SrCu2O3 (Pmmn) was studied in PBE+D3 (remark: doubtful: it includes the strain energy of another functional's geometry), where its formation energy equals -1.3 eV/atom. A neutral O vacancy (1-fold site) in Ga3PO7 (R3m) (33-atom cell) was studied in PBE0@PBE, where its calculated widest gap near the Fermi level equals 4.521 eV and its calculated gap between filled and empty levels equals 4.521 eV. Experiment gives PtP2 (Pa-3) a volume of 15.40 Å³/atom (diffraction). Within GGA-PBEsol, pyrite-type PtP2 (Pa-3) is found to have a volume of 15 Å³/atom. Within MACE-MPA-0 (machine-learned potential), CdZn3S3Se (R3m) is found to have a shear modulus (Hill average) of 25.85 GPa, a Young's modulus (Hill average) of 67.92 GPa, an elastic constant C11 of 102.0 GPa, an elastic constant C12 of 44.56 GPa, an elastic constant C13 of 35.94 GPa and an elastic constant C33 of 110.2 GPa. Within r²SCAN+rVV10, a two-dimensional crystal of InAlGaSe2S (remark: doubtful) is found to have an ionization potential of 6.1 eV. the (100) LiGaSSe surface (Pmn21) (d_slab = 3.9 Å) was studied in GGA-PBEsol, where its ionization potential equals 6.0 eV. AlGa7As4Sb4 (P3m1) was studied in LDA, where its formation energy equals -0.2 eV/atom. Within optB88-vdW, Mn_Zn in CdHgZnS3 (P3m1) (at a (0001) biaxial strain of +2% (ordered structure's axes), site fraction 1/4) is found to have a net spin moment of the cell of 5 μB and a largest spin moment on one atom of 4.520 μB.